First-principles data

monoclinic BaBiO$_{3}$ (space group C2/m), (001) in-plane biaxial strain of -2% by HSE => theoretical E$_{gap}$ 0.76 eV
orthorhombic InB$_{4}$N$_{5}$ (space group Imm2), under 3 GPa pressure by DSH => theoretical E$_{gap}$ 3.77 eV
Lu2ScZrP4 (space group P2/m) by HSE => theoretical E$_{gap}$ 0.00 eV
tetragonal Cu$_{2}$InGaTe$_{4}$ (space group I$\bar{4}$) by evGW0@r2SCAN => theoretical E$_{gap}$ 1.58 eV [measured: Cu2InGaTe4 (alloy, I-42d): band gap = 1.27 eV (film, optical absorption)]
hexagonal Ga$_{2}$S$_{3}$, (0001) in-plane biaxial strain of +2% by r²SCAN => theoretical E$_{gap}$ 2.28 eV [measured: unstrained Ga2S3 (Cc): band gap = 3.2 eV]
B2 TiRu (space group Pm-3m), -4.5% uniaxial strain along [111] by HSE => theoretical E$_{gap}$ 0.00 eV [measured: unstrained TiRu (B2, Pm-3m): band gap = 0 eV (a metal, no gap)]
tetragonal SrCu$_{2}$In$_{2}$ (space group I4/mmm) by GGA-PBEsol => theoretical E$_{gap}$ 0.00 eV
tetragonal ordered Ba$_{0.5}$Ca$_{0.5}$F$_{2}$ (space group I4$_{1}$/amd), constrained to the SrCaF$_{4}$ lattice by r2SCAN+rVV10+SOC => theoretical E$_{gap}$ 7.53 eV
brookite TiO$_{2}$ (space group Pbca), uniaxial strain ∥ [001]: +1.6%, transverse dimensions constant by HSE => theoretical E$_{gap}$ 3.90 eV [measured: unstrained TiO2 (brookite, Pbca): band gap = 3.0 eV]
tetragonal Ba$_{3}$In$_{2}$Zn (space group P4/mmm) by HSE => theoretical E$_{gap}$ 0.00 eV
tetragonal CdGa$_{2}$O$_{4}$ (space group P$\bar{4}$2m), (001) in-plane biaxial strain of -1.2% by HSE => theoretical E$_{gap}$ 3.16 eV [measured: unstrained CdGa2O4 (Fd-3m): band gap = 3.5 eV (powder, diffuse reflectance)]
tetragonal TaNi (space group P4/nmm) by AM05 => theoretical E$_{gap}$ 0.00 eV
tetragonal TlInCd$_{2}$F$_{4}$Cl$_{2}$ (space group I4mm) by GW (G0W0 from HSE06) => theoretical E$_{gap}$ 3.94 eV
monoclinic Pb$_{4}$O$_{2}$SBr$_{2}$ (space group C2/m) by evGW0@r2SCAN => theoretical E$_{gap}$ 2.66 eV
tetragonal In$_{4}$AsPSb$_{2}$ (space group I$\bar{4}$) by PBE0+SOC => theoretical E$_{gap}$ 0.93 eV
CuRb4KO2Se (space group P4/mmm, No. 123) by HSE => theoretical E$_{gap}$ 2.24 eV
orthorhombic Sc$_{2}$BiSbO$_{8}$ (space group Cmmm) by HSE => theoretical E$_{gap}$ 2.07 eV
trigonal CsLiGeF$_{6}$ (space group P312), (0001) in-plane biaxial strain of +3% by HISS => theoretical E$_{gap}$ 9.62 eV
cubic NiPd$_{3}$In$_{8}$ (space group Pm$\bar{3}$m) by HSE => theoretical E$_{gap}$ 0.00 eV
tetragonal ordered In$_{0.8}$Al$_{0.2}$Sb (space group I$\bar{4}$m2) by HISS => theoretical E$_{gap}$ 1.07 eV
rhombohedral ZnHfO$_{3}$ (space group R3c) by HSE => theoretical E$_{gap}$ 5.38 eV
trigonal ordered Sc$_{0.5}$Ga$_{0.5}$N (space group P$\bar{3}$m1) by GW (G0W0 from HSE06) => theoretical E$_{gap}$ 1.71 eV
monoclinic MgRuGe$_{2}$O$_{6}$ (space group C2/m) by GGA-PBEsol => theoretical E$_{gap}$ 0.00 eV
monoclinic LuSbO$_{4}$ (space group P2/c) by RS-DDH => theoretical E$_{gap}$ 4.92 eV
monoclinic RbSnH (space group P2$_{1}$/m) by HSE => theoretical E$_{gap}$ 0.94 eV
monoclinic ordered ScTe$_{0.5}$Se$_{1.5}$ (space group Cm) by HSE => theoretical E$_{gap}$ 0.00 eV
orthorhombic Sr$_{2}$ZnGa$_{3}$ (space group Pmm2) by mBEEF => theoretical E$_{gap}$ 0.00 eV
trigonal TlGaAlP$_{3}$ (space group P3m1), constrained to the InGaAlP$_{3}$ lattice by GGA-PBEsol => theoretical E$_{gap}$ 0.59 eV
tetragonal KAgAlGaS$_{4}$ (space group I$\bar{4}$) by evGW0@r2SCAN => theoretical E$_{gap}$ 3.00 eV
tetragonal MgNi$_{2}$Al (space group P4/mmm) by r2SCAN+rVV10 => theoretical E$_{gap}$ 0.00 eV
cubic TiNbCr$_{4}$ (space group F$\bar{4}$3m) by TPSS => theoretical E$_{gap}$ 0.00 eV
K4H2ClBr (space group P2/m), +3% biaxial strain in the (001) plane by HSE => theoretical E$_{gap}$ 4.55 eV